DFT results

Task: estimate the r²SCAN result for WC-type hafnium monosulfide in P-6m2.
Answer: volume 17.1 Å³/atom

In the lab, C6H4I2N2O2 (P21/c) shows a volume of 14.70 Å³/atom (120 K, diffraction).
Task: estimate the r²SCAN+rVV10 result for C6H4I2N2O2 in P2_1/c.
Answer: volume 14.2 Å³/atom

Q: What does r²SCAN give for MnAgSe2 in Pm?
A: The volume is 22.0 Å³/atom.

When Mo10U5B24 (Pmmn) is measured, the volume is 10.43 Å³/atom (diffraction).
Task: estimate the r²SCAN result for Mo10U5B24 in Pmmn.
Answer: volume 10.5 Å³/atom

Task: estimate the r²SCAN result for Ti5GeSi2 in I4/mcm.
Answer: volume 15.6 Å³/atom

Q: What does r²SCAN give for Hf4C2BiTe in P-6m2?
A: The volume is 17.8 Å³/atom.

Q: What does r²SCAN give for SrCu2Al9 in I41/amd?
A: The volume is 17.1 Å³/atom.

Q: What does r²SCAN give for Zr2Au2Ga3 in Cmcm?
A: The volume is 18.2 Å³/atom.